Calculated properties

1T-HfSe₂ (P3̄m1), nanosheet, 2L by PBE → computed smallest direct gap 1.317 eV [experiment: bulk HfSe2 (1T, P-3m1): smallest direct gap = 2.02 eV (reflectivity)]